First-principles data

compound  space group  case  lab value  functional  result
hexagonal SmOs3B2  P6/mmm  -  -  r2SCAN  formation energy -0.3 eV/atom
cubic LiFeAlSi  F-43m  treated as non-magnetic  -  r2SCAN  volume 11 Å³/atom
orthorhombic Ca5MgP4  Pmn21  -  -  r²SCAN+rVV10  static dielectric constant 17
hexagonal Lu2TaAlC2  P63/mmc  -  -  r2SCAN  width of the hyperbolic range of photon energy 0.25 eV; chroma C* 8; lightness L* 76; redness a* 4; yellowness b* 7; least plasma energy over polarisations 1.87 eV
Na2C2  I41/acd  -  -  r²SCAN with independent particles and HSE06's gap, at long wavelengths  long-wave birefringence by independent particles 0.107; long-wave refractive index by independent particles 1.63
monoclinic Tl2MoO2F4  Cm  -  -  r2SCAN  electronic permittivity by r2SCAN 3.46
rhombohedral Ca3PN  R-3c  -  -  r²SCAN, of the electrons alone, at long wavelengths  birefringence 0.013; refractive index 2.612
YZn2PN4  I-42m  temperature: 300  -  Boltzmann equation in PET-MAD, on a structure that the potential relaxed and DFT didn't  share of the lattice thermal conductivity that is tunnelling between modes at 300 K by the Boltzmann equation in a learned potential 3 %; share of the heat-carrying phonons' scattering that is by four-phonon collisions at 300 K by the Boltzmann equation in a learned potential 8 %; free path beyond which half of the heat is carried at 300 K by the Boltzmann equation in a learned potential 39.0 nm
tetragonal thorium diarsenide  -  -  volume 23.86 Å³/atom (diffraction)  LDA  volume 23 Å³/atom
PtGeSe  Pca21  -  -  r²SCAN, of the electrons alone, at long wavelengths  refractive index 4.379; birefringence 0.038
CaBiI2  R-3m  -  -  HSE06  calculated band gap 1.2 eV
trigonal Mo2Se3S  P3m1  -  -  r²SCAN+rVV10  lowest optical vibration at Γ 26 cm⁻¹; highest vibration at Γ, with the longitudinal shift 438 cm⁻¹